Compound & Space group & System & Functional & Remark & Result & expt. \\
\hline
SiC (silicon carbide) & Cm, no. 8 & - & PET-OMat-S (machine-learned potential) & - & mean atomic volume 11.2 A^3/atom & SiC (R3m): volume = 10.33 Å³/atom (diffraction) \\
Sc$_{2}$GaN$_{3}$ & P3m1, no. 156 & at the lattice parameters of In$_{2}$GaN$_{3}$ & DFT-r2SCAN & - & isotropic shear modulus μ (Hill approximation) 60.52 GPa; isotropic Young's modulus in the Voigt–Reuss–Hill (VRH) scheme 156.2 GPa; elastic stiffness c11 221.9 GPa; elastic stiffness c12 86.44 GPa; elastic stiffness c13 77.81 GPa & - \\
B-alpha cesium tin iodide & - & - & DFT-r2SCAN & - & mean atomic volume 48.7 A^3/atom & CsSnI3 (Pnma): volume = 43.59 Å³/atom (300 K, diffraction) \\
SnPt$_{2}$S$_{3}$Se$_{3}$ & P3m1, no. 156 & ε_[11$\bar{2}$0] = +0.75%, uniaxial & PBE0@PBE & - & computed band gap E$_{g}$ 1.49 eV & - \\
Ba2LaCu3O7 & Pmmm & -2% uniaxial strain along [001] & DFT-PBE & - & largest Cu–ligand distance in the first coordination shell 2.153 Å; average transverse strain 0.463 % & - \\
V$_{2}$CN & P$\bar{3}$m1, no. 164 & - & DFT-PBEsol & - & magnetic moment 0.11 μB/atom & - \\
WMo3Se2Te6 & Pm & +1% biaxial strain in the (001) plane & rev-vdW-DF2 & - & mean atomic volume 24.6 A^3/atom & - \\
VNiSn & Cmcm & - & DFT-PBE & - & magnetic moment 0.00 μB/atom & - \\
Mn$_{2}$Fe$_{3}$Co$_{3}$ & Pmm2, no. 25 & ε_[100] = +3.6%, uniaxial & MACE-MPA-0 (machine-learned potential) & - & strain energy E$_{s}$ -4.569 meV atom⁻¹; uniaxial stress (tension positive) -3.387 GPa & - \\
HfNbO₄ & #59 & - & DFT-PBE & - & largest O–ligand distance in the first coordination shell 2.064 Å & - \\
δ-GaSe & P63mc & -0.5% uniaxial strain along [11-20] & DFT-r2SCAN & doubtful & m$_{e}$* 0.14 m₀ & unstrained GaSe (hexagonal, P63/mmc): electron mass = 0.5 m_e (in the basal plane) \\
BNbO4 & Cmmm & - & rev-vdW-DF2 & - & lowest Γ-point phonon frequency excluding acoustic modes (imaginary reported as negative) -637.0 cm^-1 & - \\
ScAlO$_{3}$ (scandium aluminate) & I4/mcm, no. 140 & - & DFT-r2SCAN & - & mean atomic volume 9.3 A^3/atom & ScAlO3 (Pnma): volume = 9.30 Å³/atom (283 K, diffraction) \\
HfGeSi2O8 & Pmmm & - & DFT-r2SCAN & - & computed minimum direct energy gap 2.400 eV & - \\
LaBi & Fm-3m & on the lattice of LaSb & LDA+SOC & - & computed band gap E$_{g}$ 0.00 eV & unstrained LaBi (NaCl type, Fm-3m): band gap = 0 eV (a metal, no gap) \\
HfMoTe$_{4}$ & - & 2D form, both in-plane lattice constants changed by +1.6% & LAK & doubtful: the cells may differ in a second way, such as a distortion that only some of them made, so their differences needn't come from the stated change & vacuum work function 5.31 eV & - \\
NbReMo$_{2}$S$_{8}$ & P$\bar{6}$m2, no. 187 & - & rVV10 & - & incompressibility 53 GPa & - \\
ordered In$_{0.5}$Ga$_{0.5}$Te & P6$_{3}$mc, no. 186 & - & DFT (LDA) & - & mean atomic volume 31.2 A^3/atom & - \\
CuO (cupric oxide) & P4$_{2}$/mmc, no. 131 & - & PET-OMat-S (machine-learned potential) & - & mean atomic volume 11.1 A^3/atom & CuO (C2/c): volume = 10.13 Å³/atom (diffraction) \\
FeNiB$_{2}$ & I$\bar{4}$m2, no. 119 & - & WC & - & magnetic moment 0.25 μB/atom & - \\
BePbSSe & R3m, no. 160 & - & DFT-PBE & doubtful: it relaxed to a cell whose proportions differ from the given one's by over 8% & m$_{e}$* 0.61 m₀ & - \\
Pr$_{3}$Fe$_{6}$Zn$_{2}$ & Im$\bar{3}$m, no. 229 & - & DFT-PBE & - & formation energy 0.04 eV per atom & - \\
ScBiFe$_{2}$O$_{6}$ & R3, no. 146 & - & MACE-MPA-0 (machine-learned potential) & - & mean atomic volume 12.3 A^3/atom & - \\
baddeleyite-type titanium dioxide & - & under biaxial strain of -0.5% in the (010) plane & revPBE & doubtful & directionally averaged hole effective mass (harmonic mean) 1.637 m₀ & unstrained TiO2 (anatase, I41/amd): hole mass = 0.8 m_e (298 K) \\
RbLi₂CuS₂ & #187 & - & DFT-PBE & doubtful & average DOS within approximately ±0.2 eV of the Fermi level 0.068 states/eV per atom & - \\
3R-silver nickelate & - & - & DFT-PBEsol & - & mean atomic volume 11.1 A^3/atom & volume = 11.45 Å³/atom (diffraction) \\
YMoPt$_{2}$ & Amm2, no. 38 & - & DFT-PBEsol & - & ρ 13.57 g/cm^3; mean nearest-neighbor separation 2.763 Å; a-axis lattice constant 4.523 Å; cell length b 2.959 Å; cell parameter along the c axis 10.51 Å; average distance from the Mo site to its 7 nearest neighbors 2.798 Å & - \\
GePb$_{3}$C$_{3}$Sn & Pmm2, no. 25 & under uniaxial strain of -2.25% in the [100] direction, other dimensions fixed & DFT-r2SCAN & - & mean nearest-neighbor separation 2.314 Å; minimum distance from Sn to its nearest neighbors 2.214 Å; largest Sn–ligand distance in the first coordination shell 2.225 Å & - \\
BaPb$_{3}$ & Pm$\bar{3}$m, no. 221 & - & DFT (LDA) & doubtful & average DOS within approximately ±0.2 eV of the Fermi level 0.291 states/eV per atom; average electron speed at the Fermi level 4.753 10⁵ m/s & - \\
NaLiNb2O6 & R3 & +1% biaxial strain in the (0001) plane & PW91 & doubtful: the k-points may have missed a band edge, or a crossing of bands & m$_{e}$* 1.47 m₀ & - \\
TaMoCo$_{4}$ & F$\bar{4}$3m, no. 216 & - & MACE-MPA-0 (machine-learned potential) & - & incompressibility 218 GPa & - \\
Ni4SiGe3 & Pm & +2% uniaxial strain along [001] & DFT-r2SCAN & - & average DOS within approximately ±0.2 eV of the Fermi level 0.297 states/eV per atom & - \\